Computed values

GGA-PBEsol gives the molybdenum antimonide MoSb (space group P63/mmc) a mean atomic volume of 21 Å^3/atom.

GGA-PBEsol gives hexagonal tungsten carbide (space group P-6m2) a mean atomic volume of 10 Å^3/atom. Measurements on WC (P-6m2) find a volume of 10.38 Å³/atom (diffraction).

GGA-PBE gives intermetallic CoPtCu (space group P3m1) (remark: not the ground state) a mean atomic volume of 13 Å^3/atom.

r2SCAN meta-GGA gives the lead cadmium tungsten oxide Pb2CdWO6 (space group Imm2) a mean atomic volume of 15 Å^3/atom.

GGA-PBE gives the gallium aluminum antimonide GaAlSb2 (space group P-4m2) (+2% uniaxial strain along [110]) a mean atomic volume of 30 Å^3/atom.

PET-OMat-S (machine-learned potential) gives gray antimony (Sb) (-3% biaxial strain in the (10-10) plane) a mean atomic volume of 31 Å^3/atom. As measured, unstrained Sb (R-3m) has a volume of 30.21 Å³/atom (299 K, diffraction).

MACE-MPA-0 (machine-learned potential) predicts that δ2-molybdenum mononitride (+2% uniaxial strain along [11-20]) has a mean atomic volume of 10 Å^3/atom. Measurements on unstrained MoN (P63mc) find a volume of 10.01 Å³/atom (diffraction).

PET-OMAD-S (machine-learned potential) gives the tantalum niobium nitride TaNbN (space group Cm) (+3% biaxial strain in the (001) plane) a mean atomic volume of 14 Å^3/atom.

PET-MAD-S 1.6+D3(BJ) (machine-learned potential) predicts that Ca2PbSnF8 (space group P4mm) has a mean atomic volume of 15 Å^3/atom.

GGA-PBEsol predicts that intermetallic Pt6Au5Zn (space group P-6m2) (+1.6% biaxial strain in the (10-10) plane) has a mean atomic volume of 16 Å^3/atom.

GGA-PBE gives elpasolite cesium silver antimony chloride a mean atomic volume of 32 Å^3/atom. Experimentally, it has a volume of 30.32 Å³/atom (213 K, diffraction).

r2SCAN+rVV10 gives AlB3N4 (space group Imm2) a mean atomic volume of 10 Å^3/atom.

PET-OMAD-S (machine-learned potential) gives wurtzite zinc sulfide (space group P63mc) (+2.4% uniaxial strain along [11-20]) a mean atomic volume of 19 Å^3/atom. Experiment gives unstrained ZnS (P63mc) a volume of 19.81 Å³/atom (diffraction).

rev-vdW-DF2 gives Mo2S2TeSe (space group P3m1) a mean atomic volume of 20 Å^3/atom.

rigid-ion Morse (force field) predicts that BaSrTi2O6 (space group P4mm) (remark: doubtful) has a mean atomic volume of 12 Å^3/atom.

GGA-PBE predicts that intermetallic AuCuSn2 (space group P-6m2) (-0.8% biaxial strain in the (0001) plane) has a mean atomic volume of 21 Å^3/atom.

PET-OMat-S (machine-learned potential) predicts that the yttrium scandium indium nitride YSc3InN5 (space group I4mm) has a mean atomic volume of 13 Å^3/atom.

PBE+D3(BJ) gives SbTaBi2Br2 (space group P-6m2) a mean atomic volume of 26 Å^3/atom.

CHGNet 0.3.0 (machine-learned potential) predicts that Ga2PAs (space group P3m1) (at 3 GPa) has a mean atomic volume of 21 Å^3/atom.

GGA-PBEsol predicts that the indium aluminum nitride InAlN2 (space group Cm) has a mean atomic volume of 13 Å^3/atom.

PBE+U gives the barium europium chloride BaEu4Cl10 (space group I4/mmm) a mean atomic volume of 30 Å^3/atom.

GFN1-xTB (tight binding) predicts that the tin silicide SnSi2 (space group I-4m2) has a mean atomic volume of 25 Å^3/atom.

GFN1-xTB (tight binding) predicts that WZ indium phosphide (+1% biaxial strain in the (0001) plane) has a mean atomic volume of 27 Å^3/atom. Measurements on unstrained InP (F-43m) find a volume of 25.03 Å³/atom (diffraction).

r2SCAN meta-GGA predicts that WSiC2 (space group P-4m2) has a mean atomic volume of 12 Å^3/atom.

SCAN predicts that zirconium(IV) nitride (space group Fd-3m) has a mean atomic volume of 14 Å^3/atom. Experiment gives Zr3N4 (I-43d) a volume of 10.94 Å³/atom (diffraction).

GFN1-xTB (tight binding) gives NbW3S7Se (space group Pm) a mean atomic volume of 17 Å^3/atom.

GGA-PBE predicts that wurtzite mercury telluride (space group P63mc) (-1.2% biaxial strain in the (11-20) plane) has a mean atomic volume of 36 Å^3/atom. Measurements on unstrained HgTe (F-43m) find a volume of 34.01 Å³/atom (diffraction).

vdW-DF predicts that the indium gallium telluride InGaTe2 (space group I222) has a mean atomic volume of 35 Å^3/atom.

optB86b-vdW gives silicon carbide (space group Cm) a mean atomic volume of 11 Å^3/atom. Measurements on SiC (24-layer polytype, R3m) find a volume of 10.37 Å³/atom (diffraction).

r2SCAN+rVV10 gives the strontium hafnium lead oxide Sr2HfPbO6 (space group Fm-3m) a mean atomic volume of 14 Å^3/atom.

CHGNet 0.3.0 (machine-learned potential) predicts that Ta2Nb2CN3 (space group I4/mmm) (at 2.5 GPa) has a mean atomic volume of 11 Å^3/atom.

r2SCAN meta-GGA predicts that the indium aluminum antimonide In2AlSb3 (space group P3m1) has a mean atomic volume of 33 Å^3/atom.